Computed values

C_N (next to 3 Ga and 1 Sc) in gallium scandium nitride (Ga2ScN3) [No. 186] (1 of 24 replaced) was studied in GGA-PBE, where its a-axis lattice constant equals 3.329 Å, its cell length c equals 15.97 Å, its mean dopant-site bond length (CN = 4) equals 2.071 Å and its lattice volume change on a per-atom basis equals 0.456 %. Within GGA-PBEsol, PbSi5 [P3m1] is found to have an a-axis lattice constant of 3.989 Å, a cell length c of 9.888 Å, a calculated density of 4.236 g/cm³, a mean NN distance of 2.394 Å and a smallest interatomic separation of 2.336 Å. hafnium zirconium carbide (Hf2ZrC3) [No. 71] was studied in GGA-PBEsol, where its a-axis lattice constant equals 3.276 Å, its b-axis length equals 4.632 Å, its cell length c equals 9.830 Å, its calculated density equals 10.78 g/cm³, its mean NN distance equals 2.311 Å and its smallest interatomic separation equals 2.309 Å. Within GGA-PBEsol, ordered Hf0.25Zr0.25Ti0.5O2 [No. 3] is found to have an a-axis lattice constant of 5.468 Å, a b-axis length of 5.481 Å, a cell length c of 5.746 Å, a calculated density of 5.390 g/cm³, a mean NN distance of 1.946 Å and an angle β between the conventional lattice vectors a and c of 118.0 deg. Within GGA-PBEsol, C15 Cr2Nb [No. 227] is found to have an a-axis lattice constant of 6.868 Å. Experimentally, Cr2Nb (Fd-3m) has a = 6.991 Å (polycrystal, powder X-ray diffraction). intermetallic AgAl3 [No. 12] was studied in GGA-PBE, where its a-axis lattice constant equals 9.676 Å, its b-axis length equals 2.855 Å and its cell length c equals 4.968 Å. Nb_Mo in ordered W0.5Mo0.5Se2 [No. 187] ((0001)-oriented, in-plane biaxial strain of -1.2%, 1 of 4 sites doped) was studied in PBE+D3(BJ), where its a-axis lattice constant equals 3.240 Å, its cell length c equals 12.77 Å, its mean dopant-site bond length (CN = 6) equals 2.551 Å and its lattice volume change on a per-atom basis equals -0.410 %. Within r²SCAN, ordered ScGa0.5Al0.5O3 [No. 8] is found to have an a-axis lattice constant of 11.79 Å, a b-axis length of 3.055 Å and a cell length c of 6.364 Å. Within GGA-PBEsol, a (001)-oriented film of intermetallic CoPd (~9 Å thick ({311} of the parent cubic lattice)) is found to have an a-axis lattice constant of 2.648 Å, a b-axis length of 8.806 Å, a mean NN distance of 2.483 Å and a distance between the outermost atomic planes of 7.236 Å. In_Si (12-fold site) in titanium silicide (TiSi2) [No. 15] (1 of 20 replaced) was studied in GGA-PBEsol, where its a-axis lattice constant equals 3.537 Å, its b-axis length equals 13.44 Å, its cell length c equals 3.590 Å, its mean dopant-site bond length (CN = 12) equals 2.815 Å and its lattice volume change on a per-atom basis equals 2.357 %. WTeS [C2/m] was studied in PBE+D3(BJ), where its a-axis lattice constant equals 26.99 Å, its b-axis length equals 3.322 Å, its cell length c equals 5.674 Å, its calculated density equals 9.031 g/cm³, its mean NN distance equals 2.504 Å and its angle β between the conventional lattice vectors a and c equals 96.60 deg. Within GGA-PBE, S_P in sodium tin phosphide (NaSnP) [No. 36] (ε_biaxial = +1%, strain plane (10-10) in the ordered-cell basis, doping level 1/8) is found to have an a-axis lattice constant of 3.971 Å, a b-axis length of 6.792 Å, a cell length c of 11.86 Å, a mean dopant-site bond length (CN = 6) of 2.837 Å and a lattice volume change on a per-atom basis of 0.077 %.